First-principles data

B2 AuZn, uniaxially strained by -0.5% along [111] | DFT-PBEsol | basal-plane ρλ 8.134 10⁻¹⁶ Ω m² | (ρλ)_c 8.017 10⁻¹⁶ Ω m² | total energy per atom referenced to zero strain 0.211 meV/atom | uniaxial stress σ (positive in tension) -0.879 GPa
ordered Mg2Sn0.75Si0.25 [Pm-3m] | DFT-r2SCAN (remark: doubtful: it includes the strain energy of another functional's geometry) | E_form -0.2 eV atom⁻¹
rock-salt zirconium nitride [Fm-3m], at a pressure of 4 GPa | DFT-PBEsol | atomic volume 12 A^3/atom; vs measured: ZrN (Fm-3m) at ambient pressure: volume 11.99 Å³/atom (diffraction)
cesium silver antimony chloride double perovskite | DFT-PBEsol | Voigt–Reuss–Hill shear modulus 10.69 GPa | polycrystalline Young's modulus (Hill) 28.76 GPa | elastic stiffness c11 49.84 GPa | elastic stiffness c12 21.50 GPa | elastic stiffness c44 8.84 GPa
HfZrCO [P4/mmm] | DFT-r2SCAN | Debye temperature ΘD from the average sound velocity 525.4 K
BN [F-43m], +3% biaxial strain in the (001) plane, other dimensions held | PET-OMat-S+D3(BJ) (machine-learned potential) | total energy per atom referenced to zero strain 29.18 meV/atom | mean in-plane stress σ∥ (positive = tensile) 25.36 GPa
Nb6SnSb [Pm-3] | PET-OMAD-S (machine-learned potential) | Voigt–Reuss–Hill shear modulus 68.09 GPa | polycrystalline Young's modulus (Hill) 178.8 GPa | highest zone-center phonon frequency of the computed cell 217.0 cm-1 | ν_VRH 0.313 | longitudinal wave velocity of the polycrystalline aggregate 5.227 km/s | polycrystalline transverse sound velocity 2.726 km/s
InGaAlP3 [P3m1], under uniaxial strain of +2.4% in the [0001] direction, other dimensions fixed | DFT-PBEsol | harmonic mean of the directional hole effective masses 0.227 m_e | total energy per atom referenced to zero strain 5.857 meV/atom | uniaxial stress σ (positive in tension) 3.604 GPa
antifluorite K2Se [Fm-3m] | WC | calculated energy band gap 2.1 eV
marcasite-type ruthenium diantimonide | DFT-PBEsol | crystal density 9.082 g/cm³ | average nearest-neighbour interatomic distance 2.615 angstrom | length of lattice vector a 5.954 angstrom | unit cell dimension b 6.663 angstrom | lattice constant c 3.176 angstrom | average nearest-neighbor distance at the 4-coordinate Sb site 2.700 angstrom; vs measured: density 9.18 g/cm³ (loellingite, 298 K), a = 5.951, b = 6.674, c = 3.179 Å (X-ray diffraction, on the paper's own axes)
LuPdGe [P6_3mc] | DFT-PBEsol | E_form -0.9 eV atom⁻¹
ordered Sn0.5Ge0.5 [P6_3mc] | DFT-PBEsol | calculated energy band gap 0.0 eV
HfRuPtSi2 [I-4m2] | revPBE | electronic density of states near the Fermi level (within about 0.2 eV) 0.379 states/eV per atom
2H-silver aluminate | HSE06@PBE | calculated energy band gap 2.9 eV; vs measured: AgAlO2 (orthorhombic β, Pna21): band gap 2.95 eV
HfTa2C3 [P-3m1] | DFT-r2SCAN | wavenumber of the lowest-lying optical phonon at the Brillouin zone centre (negative if imaginary) 101.2 cm-1 | ρab (phonon-limited, 300 K) 20.76 μΩ·cm | c-axis electron-phonon resistivity at 300 K 21.09 μΩ·cm | λe-ph 0.660 | electronic mean free path ℓ at 300 K 5.492 nm
GaAl2N3 [P3m1], -3% biaxial strain in (0001), no Poisson relaxation | DFT-HSE06 | calculated energy band gap 4.1 eV; vs measured: GaAl2N3 (alloy, P63mc): band gap 4.87 eV (film, optical transmittance and reflectance)